tetragonal LaBiOS2 / vdW-DF3-opt2 / volume per atom: 22.7 Å³/atom
AgCr3O8 in C2/m / HSE06 / volume per atom: 14.1 Å³/atom
inverse perovskite Ti3InN / r²SCAN / volume per atom: 14.8 Å³/atom
Mg8Mn3O11 in R-3m / r²SCAN / volume per atom: 9.7 Å³/atom
Pb15NbTe24 in P1 / r2SCAN+rVV10 / volume per atom: 33.8 Å³/atom
ordered Hf0.25Ti0.75N in Cmmm / LDA / volume per atom: 9.6 Å³/atom
Ca2CdSbP in Cmc2_1 / r²SCAN / volume per atom: 26.3 Å³/atom
Mg2TeO5 in C2/c / r²SCAN / volume per atom: 11.1 Å³/atom
TaAu8 in I4/mmm / r²SCAN / volume per atom: 17.8 Å³/atom
K2Cd3SiP4 in P-3m1 / r²SCAN / volume per atom: 24.5 Å³/atom
Ti47WIn16 in Cm / r²SCAN / volume per atom: 18.3 Å³/atom
Ta2Nb in Fmmm / r²SCAN / volume per atom: 18.0 Å³/atom
Al15Ge16WO48 in P312 / r²SCAN / volume per atom: 11.8 Å³/atom
SmUN2 in P4/mmm / r²SCAN / volume per atom: 15.4 Å³/atom
NiTaO4 in P2/c / r²SCAN / volume per atom: 10.3 Å³/atom
Ca3Pd4Si4N3 in I4/mmm / r²SCAN / volume per atom: 15.8 Å³/atom
Sc5Hf in P-62m, non-spin-polarized / r²SCAN / volume per atom: 24.2 Å³/atom
Sr14Nb12O42N in P-1, non-spin-polarized / r²SCAN / volume per atom: 13.1 Å³/atom
Y3Co2Al9 in Immm / r²SCAN / volume per atom: 17.8 Å³/atom
Pd (palladium) in Fm-3m / PBEsol / volume per atom: 14.6 Å³/atom; vs experiment: volume = 14.75 Å³/atom (diffraction)
antiperovskite Ca3SnO / r2SCAN+rVV10 / volume per atom: 22.1 Å³/atom; vs experiment: volume = 22.59 Å³/atom (diffraction)
HoAgSeS in P3m1 / r2SCAN+rVV10 / volume per atom: 24.3 Å³/atom
TiSnO4 in I4_1md / HSE06 / volume per atom: 11.2 Å³/atom
corundum-type diindium trioxide in R-3c / r²SCAN / volume per atom: 12.8 Å³/atom; vs experiment: volume = 12.61 Å³/atom (diffraction)